beta-Ti3Au [Pm-3n] | LDA | V/N: 15.5 Å³/atom [experiment: volume 16.54 Å³/atom (diffraction)]
C15 Ir2Sc | HSE06+D3 | ΔHf: -0.80 eV/atom [experiment: formation enthalpy -198.9 kJ/mol, or -0.6872 eV/atom (powder, direct synthesis calorimetry)]
hcp hafnium [P6_3/mmc, hexagonal] | revTPSS | V/N: 21.7 Å³/atom [experiment: volume 22.35 Å³/atom (diffraction)]
antiferroelectric potassium cyanide | revPBE+D3, Reuss's bound, as under hydrostatic pressure | bulk modulus K: 14 GPa [experiment: KCN (cubic, Fm-3m): bulk modulus 14.3 GPa (single crystal, 298 K, derived from single-crystal elastic constants)]